Formula	Symmetry	Case	Method	Remark	Result	lab value
Cd2Mg2STe5Zn2	C2	-	DFT-HSE06	-	calculated band gap 2.03 eV	-
calcium aluminum bismuth oxide (Ca2AlBiO6)	R3	-	MS-PBEl	-	calculated band gap 2.10 eV	-
niobium monoarsenide	I41md	biaxial ε_∥ = +2%, (110) plane	DFT-HSE06	-	calculated band gap 0.00 eV	unstrained NbAs (I41md): band gap = 0 eV (metallic, no gap)
hafnium titanium silicide (HfTiSi)	P-62m	-	DFT-HSE06	-	energy of formation -0.83 eV/atom	-
AlCa2GaO10Ta2	C2	-	HSE06+BSE	-	binding energy of the lowest direct exciton 0.809 eV; energy of the lowest bright exciton 4.761 eV; refractive index at 589 nm with excitons 2.052	-
AgC3FLa2O9	P-6m2	-	DFT-HSE06	-	calculated smallest direct gap 4.869 eV	-
zirconium tin oxide (ZrSn3O8)	Pmmm	-	DFT-HSE06	-	calculated band gap 3.38 eV	-
Sr-Zn-Ga-Sn compound SrZnGa2Sn	Imm2	-	HISS	-	calculated band gap 0.00 eV	-
calcium gallium nitride (CaGaN)	P4/nmm	-	vdW-DF3-opt2	-	energy of formation -0.89 eV/atom	-
Ba6Se5Te3Zr	Fmm2	-	MACE-MPA-0 (machine-learned potential)	-	bulk modulus 32 GPa	-
Bi2Br3IP2Te4	Cm	-	PET-OMat-S+D3(BJ) (machine-learned potential)	-	volume 31.3 Å³/atom	-
InO8SbV2	P2	keeping the BiSbV2O8 lattice	DFT (LDA)	-	calculated smallest direct gap 1.514 eV	-
AgK3O2Rb2Te	Pmm2	-	DFT-r2SCAN	doubtful	mean electron mass 1.10 m_e	-
CNb2Si	Pmm2	-	WC	-	volume 14.3 Å³/atom	-
iridium germanide (IrGe2)	I4/mcm	-	PET-OMat-S (machine-learned potential)	-	elastic Debye temperature 280.4 K	-
As6Mg4PV	Cm	-	DFT-HSE06	-	energy of mixing from Mg2PAs3 and Mg2VAs3 in the Cmc21 structure 1.063 meV/atom	-
RhZnSn	F-43m	-	DFT-r2SCAN	-	phonon-limited resistivity at 300 K 12.4 μΩ cm	-
lithium bismuth fluoride (LiBiF4)	I41/amd	-	DFT-HSE06	-	energy of formation -2.57 eV/atom	-
tetragonal scheelite bismuth vanadium tetraoxide	-	biaxial ε_∥ = +3%, (110) plane	DFT-r2SCAN	-	energy relative to the unstrained cell 11.38 meV/atom; mean in-plane stress, positive in tension 3.940 GPa	-
S3SeSnV	P3m1	keeping the SnTaS3Se lattice	LAK	-	calculated band gap 0.00 eV	-
ZnGa2O4	Cmcm	-	DFT-PBEsol	-	static permittivity 28.6	ZnGa2O4 (spinel, Fd-3m): static permittivity = 9.8 (ceramic)
vanadium(IV) sulfide	R3m	-	PBEsol+DMFT	-	largest lasting moment of a d shell in the paramagnet 0.473 μB; largest instantaneous moment of a d shell 1.806 μB; mass enhancement of the quasiparticles 1.491	-
strontium copper zinc oxide (Sr2CuZnO4)	P4/mmm	keeping the Ba2CuZnO4 lattice	DFT-r2SCAN	-	calculated band gap 0.00 eV	-
zirconium chromium germanide (ZrCrGe)	I4/mmm	-	DFT-r2SCAN	doubtful: the cells may be in different spin or electronic states, so their differences needn't come from the stated change	volume 16.3 Å³/atom	-
titanium molybdenum carbide (Ti2MoC2)	Cm	-	DFT-PBEsol	-	density of states within about 0.4 eV of the Fermi level 0.521 states/eV per atom; highest zone-centre vibration of the computed cell 701.0 cm⁻¹	-
BGa2InP4	Cm	-	PET-OMat-S (machine-learned potential)	-	energy of formation -0.18 eV/atom	-
Ti-Pt-Au compound Ti2PtAu	P4/mmm	-	DFT-r2SCAN	-	volume 15.8 Å³/atom	-
niobium digermanide	I4/mmm	keeping the VGe2 lattice	PET-OMat-S (machine-learned potential)	without LO-TO splitting	top optical phonon 240 cm-1	-
sodium indate	R3m	-	DFT-PBEsol	-	volume 12.8 Å³/atom	-
ordered PbS0.8Te0.2	R-3m	-	SOGGA	-	calculated smallest direct gap 0.379 eV	-
CdMgZn2Te4	I-4	-	DFT-PBEsol	-	elastic Debye temperature 193.3 K	-
cesium copper aluminum fluoride (CsCuAlF6)	C2	-	SevenNet-0 (machine-learned potential)	-	bulk modulus 30 GPa	-